Formula & Symmetry & Case & Functional & Remark & Result & lab value \\
\hline
CdCuW$_{2}$O$_{8}$ & #3 & - & SevenNet-l3i5 (machine-learned potential) & - & volume per atom 12.4 Å³/atom & - \\
HfZrSe$_{2}$Te$_{2}$ & #164 & (0001) in-plane biaxial strain of -1.5% & rSCAN & - & calculated VBM–CBM gap 0.00 eV & - \\
B1 lithium bromide & - & - & PBEsol & - & a-axis lattice constant 5.410 angstrom; calculated density 3.643 g/cc; avg. NN distance r$_{NN}$ 2.705 angstrom; min. NN distance for Li 2.705 angstrom & a = 5.5 Å (rock-salt, powder X-ray diffraction), density = 3.464 g/cm³ (NaCl structure) \\
GeSi$_{3}$ & #10 & +0.5% axial strain in the [100] direction & Tersoff (force field) & - & volume per atom 20.7 Å³/atom & - \\
BN (boron nitride) & #187 & (0001) in-plane biaxial strain of +1.5% & vdW-DF & without LO-TO splitting & highest-frequency Γ mode without LO–TO splitting 1260 cm⁻¹ & unstrained BN (hexagonal, P63/mmc): highest zone-centre phonon = 1370 cm⁻¹ (Lorentz oscillator parameters from literature infrared data) \\
MgCdZn$_{4}$O$_{6}$ & #10 & (001) in-plane biaxial strain of -1.6% & PBEsol & - & energy difference ΔE with respect to the unstrained lattice 5.291 meV atom⁻¹; mean in-plane normal stress in the tension-positive convention -5.017 GPa & - \\
Ba2BiNbO6 & P4/mmm & at 1.5 GPa & PBE & - & electronic DOS in a window of about ±0.2 eV centered on the Fermi energy 0.119 states/eV per atom & - \\
Li2Rb2AsBr & R3m & - & LDA & - & volume per atom 33.9 Å³/atom & - \\
FeNiB$_{2}$ & #38 & - & r²SCAN & - & net spin moment 0.35 μB/atom & - \\
ScNbFe$_{4}$ & #187 & - & PBE & - & volume per atom 13.6 Å³/atom & - \\
AgCu$_{5}$Sn$_{2}$ & #6 & (001) in-plane biaxial strain of +0.5% & SevenNet-0 (machine-learned potential) & - & volume per atom 15.4 Å³/atom & - \\
Al2PAs & P3m1 & - & r²SCAN & - & E$_{f}$ -0.68 eV per atom & - \\
SnSiS$_{4}$ & #42 & - & MACE-MPA-0 (machine-learned potential) & - & wavenumber of the lowest-lying optical phonon at the Brillouin zone centre (negative if imaginary) 16.09 cm⁻¹ & - \\
2H-copper gallium oxide & #194 & - & r2SCAN+D3(BJ) & - & electron band mass 0.49 m_e & - \\
BiSbTe$_{3}$ & #160 & - & PET-OMAD-S+D3(BJ) (machine-learned potential) & - & Hill shear modulus 19.79 GPa; VRH-averaged elastic modulus E 51.70 GPa; elastic tensor component C$_{11}$ 70.02 GPa; elastic tensor component C$_{12}$ 23.81 GPa; elastic tensor component C$_{13}$ 38.28 GPa; elastic tensor component C$_{33}$ 59.97 GPa & - \\
Pt$_{2}$Ni$_{2}$SiGe$_{3}$ & #6 & (001) in-plane biaxial strain of -2% & PBEsol & - & electronic DOS in a window of about ±0.2 eV centered on the Fermi energy 0.368 states/eV per atom; energy difference ΔE with respect to the unstrained lattice 9.009 meV atom⁻¹; mean in-plane normal stress in the tension-positive convention -5.028 GPa & - \\